Calculated properties

crystal & space group & case & expt. & theory & result \\
\hline
ordered Mg$_{0.25}$Zn$_{0.75}$O & Pm-3m & - & - & PBEsol & polycrystalline shear modulus in the Voigt-Reuss-Hill approximation 82.46 GPa; VRH Young's modulus 214.7 GPa; maximum zone-centre vibrational frequency of the computational cell 474.6 1/cm; mixing enthalpy with respect to Fm-3m MgO and Fm-3m ZnO -6.230 meV atom⁻¹; Poisson's ratio (Voigt–Reuss–Hill average) 0.302; longitudinal wave velocity of the polycrystalline aggregate 6.895 km s⁻¹ \\
zinc-blende GaSb & F-43m & at p = 3 GPa & GaSb (F-43m) at ambient pressure: shear modulus = 34.2 GPa (isotropic average of measured elastic constants), C11 = 88.4 GPa (at 298 K, from ultrasonic wave velocities), C12 = 40.23 GPa (single crystal, 300 K), C44 = 43.16 GPa (single crystal, 298 K), Poisson's ratio = 0.248 (isotropic average of measured elastic constants); GaSb (cubic, F-43m) at ambient pressure: Young's modulus = 76 GPa (298 K) & PET-OMAD-S (machine-learned potential) & polycrystalline shear modulus in the Voigt-Reuss-Hill approximation 26.16 GPa; VRH Young's modulus 68.85 GPa; elastic stiffness c11 84.30 GPa; elastic stiffness c12 51.42 GPa; elastic stiffness c44 35.71 GPa; Poisson's ratio (Voigt–Reuss–Hill average) 0.316 \\
ordered Zn$_{0.5}$Cd$_{0.5}$Se & P-4m2 & - & - & PBEsol & polycrystalline shear modulus in the Voigt-Reuss-Hill approximation 20.49 GPa; VRH Young's modulus 54.99 GPa; maximum zone-centre vibrational frequency of the computational cell 201.1 1/cm; mixing enthalpy with respect to F-43m ZnSe and F-43m CdSe 13.14 meV atom⁻¹; Poisson's ratio (Voigt–Reuss–Hill average) 0.342; longitudinal wave velocity of the polycrystalline aggregate 3.928 km s⁻¹ \\
antifluorite Rb$_{2}$Te & - & - & - & PBEsol & polycrystalline shear modulus in the Voigt-Reuss-Hill approximation 5.68 GPa; VRH Young's modulus 14.84 GPa; elastic stiffness c11 21.09 GPa; elastic stiffness c12 8.58 GPa; elastic stiffness c44 5.33 GPa \\
GaB$_{2}$N$_{2}$P & P3m1 & - & - & MACE-MPA-0 (machine-learned potential) & polycrystalline shear modulus in the Voigt-Reuss-Hill approximation 78.61 GPa; VRH Young's modulus 206.3 GPa; elastic stiffness c11 272.8 GPa; elastic stiffness c12 170.9 GPa; elastic stiffness c13 99.75 GPa; elastic stiffness c33 360.6 GPa \\
Ag & Fm-3m & at 3 GPa & Ag (A1, Fm-3m) at ambient pressure: C44 = 46.1 GPa (single crystal, 298 K, adiabatic); Ag (Fm-3m) at ambient pressure: C11 = 123 GPa, Poisson's ratio = 0.38 (bulk); Ag (fcc, Fm-3m) at ambient pressure: shear modulus = 29 GPa, Young's modulus = 76 GPa (annealed), C12 = 90.7 GPa (single crystal, 298 K, adiabatic) & PET-OMAD-S (machine-learned potential) & polycrystalline shear modulus in the Voigt-Reuss-Hill approximation 45.19 GPa; VRH Young's modulus 121.8 GPa; elastic stiffness c11 170.6 GPa; elastic stiffness c12 115.5 GPa; elastic stiffness c44 62.95 GPa; Poisson's ratio (Voigt–Reuss–Hill average) 0.348 \\
fcc Al & - & at p = 12 GPa & Al (Fm-3m) at ambient pressure: shear modulus = 26.1 GPa, Young's modulus = 69 GPa (293 K), C11 = 105.6 GPa (single crystal, 298 K), C12 = 60.41 GPa (single crystal, 300 K), C44 = 28.53 GPa (single crystal, 298 K), Poisson's ratio = 0.34 & PET-OMAD-S (machine-learned potential) & polycrystalline shear modulus in the Voigt-Reuss-Hill approximation 59.16 GPa; VRH Young's modulus 153.1 GPa; elastic stiffness c11 187.0 GPa; elastic stiffness c12 92.55 GPa; elastic stiffness c44 68.79 GPa; Poisson's ratio (Voigt–Reuss–Hill average) 0.294 \\
rock-salt CaO & Fm-3m & - & shear modulus = 81 GPa, Young's modulus = 181 GPa (polycrystal, 273 K), C11 = 224 GPa (cubic), C12 = 61 GPa (rock-salt, single crystal, 300 K), C44 = 80.6 GPa (lime, single crystal, 298 K) & PBEsol & polycrystalline shear modulus in the Voigt-Reuss-Hill approximation 80.20 GPa; VRH Young's modulus 195.5 GPa; elastic stiffness c11 228.9 GPa; elastic stiffness c12 59.23 GPa; elastic stiffness c44 77.25 GPa; maximum zone-centre vibrational frequency of the computational cell 386.1 1/cm \\